- CoNi4Ir7 (Cmmm): hybrid DFT (HSE06) computed bandgap energy 0.0 eV
- WB2 (R-3m): DFT (LDA) computed bandgap energy 0.0 eV; vs observed: WB2 (P63/mmc): band gap 0 eV (metallic, no gap)
- Co$_{4}$SnU (F$\bar{4}$3m): hybrid DFT (HSE06) computed bandgap energy 0.0 eV
- ZrNb2Cd (P42/mmc): HISS computed bandgap energy 0.0 eV
- Hg3ZnSeSTe2 (P3m1), 1 + 1 superlattice: r²SCANh computed bandgap energy 0.3 eV
- rutile (titanium dioxide): DD-RSH-CAM+SOC computed bandgap energy 4.3 eV; vs observed: band gap 3.09 eV (rutile, catalyst powder, 3 m2/g)
- Li$_{2}$RbSe$_{2}$Tl (P4mm): CAM-B3LYP computed bandgap energy 4.6 eV
- BaGaSb (P3m1): hybrid DFT (HSE06) computed bandgap energy 0.4 eV
- C$_{2}$NbV (Pmmn), (2+2) SL: rMS-RPBEl computed bandgap energy 0.0 eV
- AlCoNiRu (P4/nmm), (1+1) SL: PBEsol+DMFT computed bandgap energy 0.0 eV
- BaAg2SbAs (I4mm), 1 + 1 superlattice: WC computed bandgap energy 0.0 eV
- CuNi (P$\bar{6}$m2), (1+1) SL: PBEsol+DMFT computed bandgap energy 0.0 eV
- CeO$_{4}$Sn (R$\bar{3}$m), (1+1) SL: r²SCAN0 computed bandgap energy 4.4 eV
- AgLa$_{4}$MgPb$_{2}$ (P4/nmm), (2+2) SL: hybrid DFT (HSE06) computed bandgap energy 0.0 eV
- ZrTiO4 (Pmmm), 1 + 1 superlattice: hybrid DFT (HSE06) computed bandgap energy 3.5 eV; vs observed: ZrTiO4 (alloy, Pbcn): band gap 3.65 eV (diffuse reflectance at room temperature)
- AuInPd$_{3}$ (C2/c): hybrid DFT (HSE06) computed bandgap energy 0.0 eV
- Co$_{4}$GeMn$_{2}$Si (P4/mmm), (1+1) SL: hybrid DFT (HSE06) computed bandgap energy 0.0 eV
- tetragonal zircon BiVO4 (I41/amd): hybrid DFT (HSE06) computed bandgap energy 3.9 eV
- NiTi$_{2}$ (I4/mmm): DFT (LDA) computed bandgap energy 0.0 eV
- NbNi$_{3}$ (P6$_{3}$/mmc): DFT (r2SCAN) computed bandgap energy 0.0 eV
- AgAlGaHgO$_{4}$ (P3m1), (1+1) SL: hybrid DFT (HSE06) computed bandgap energy 0.0 eV
- Cu$_{4}$GeSe$_{6}$Ti (Cm): DFT-PBEsol (remark: doubtful: the gap is so narrow that the bands may be crossed or inverted) computed bandgap energy 0.0 eV
- GaInSSe$_{2}$, two-dimensional structure, double layer, interlayer rotation 180°, Se at the Ga top site: rev-vdW-DF2 computed bandgap energy 0.0 eV
- rock-salt mercury telluride: MGGAC computed bandgap energy 0.0 eV; vs observed: HgTe (zincblende, F-43m): band gap 0.0 eV (298 K, zero-gap, direct)